First-principles data

Ti2CN in R-3m, (11-20) surface, 6.1 Å film / PBE / E_vac − E_F 3.68 eV
TaNbP2(100) surface in Imm2, 10.0 Å thick layer / PBE / E_vac − E_F 4.63 eV
fluorite-type Al2Cu(111) surface, 13.2 Å thick layer / PBEsol / E_vac − E_F 4.24 eV
graphite (C) in P63/mmc, two-dimensional structure, 2-layer / rev-vdW-DF2 / E_vac − E_F 4.46 eV; vs measured: C (monolayer graphene, P63/mmc): work function = 4.62 eV (monolayer, photoemission low kinetic energy cutoff)
WP, (100) slab, thickness ~11 Å, C replacing the outermost P atoms / LDA / E_vac − E_F 5.35 eV
ScAu2In, (110) slab, approximately 7 Å thick / LDA / E_vac − E_F 4.47 eV
HfZrTa2Se8, sheet / PBE / E_vac − E_F 4.85 eV
HfTi5N6(100) surface in C2/m, 9.0 Å thick layer / r2SCAN / E_vac − E_F 3.04 eV
Sc2VN3, (10-10) slab, ~8 Å thick ({211} of the parent cubic lattice), outermost Sc replaced by In / r2SCAN / E_vac − E_F 4.80 eV
Os4Cd3Si3(100) surface in C2/m, 21.0 Å thick layer / PBEsol / E_vac − E_F 3.91 eV
anti-ThCr2Si2-type Gd2BiO2(101) surface, 7.4 Å thick layer / PBEsol / E_vac − E_F 2.66 eV
In2GaSb3(010) surface in Imm2, 6.8 Å thick layer / PBEsol / E_vac − E_F 4.52 eV
L10 FePt(110) surface in P4/mmm, 5.7 Å thick layer / PBEsol / E_vac − E_F 5.15 eV
VPt3(111) surface in Pm-3m, 6.7 Å thick layer / PBE (remark: doubtful) / E_vac − E_F 5.17 eV
Al2Ru(311) surface in Fm-3m, 12.2 Å thick layer / PBE / E_vac − E_F 4.08 eV
PdAuSn8(010) surface in C222, 11.7 Å thick layer / PBEsol / E_vac − E_F 4.01 eV
PtTe in R-3m, two-dimensional structure, 1-layer-thick film / r2SCAN+rVV10 / E_vac − E_F 4.77 eV
FeCoB(110) surface in Fmmm, 7.1 Å thick layer / PW91 / E_vac − E_F 4.51 eV
RuCuAl4(100) surface in I422, 8.9 Å thick layer / PBEsol / E_vac − E_F 4.34 eV
SrCu2Ga(11-20) surface in R-3m, 8.5 Å thick layer / PBEsol / E_vac − E_F 3.62 eV
TiGeSi in F222, (110) surface, 6.3 Å film / LDA / E_vac − E_F 4.79 eV
Pt3Al(101) surface in I4/mcm, 6.7 Å thick layer / PBEsol / E_vac − E_F 5.24 eV
ZrWC2, (11-20) slab, thickness ≈ 9 Å, indices referred to the ordered cell, Ti substituted for the outermost W / PBEsol / E_vac − E_F 3.25 eV
vulcanite (CuTe), two-dimensional structure, 4-layer / revPBE+D3(BJ) / E_vac − E_F 4.31 eV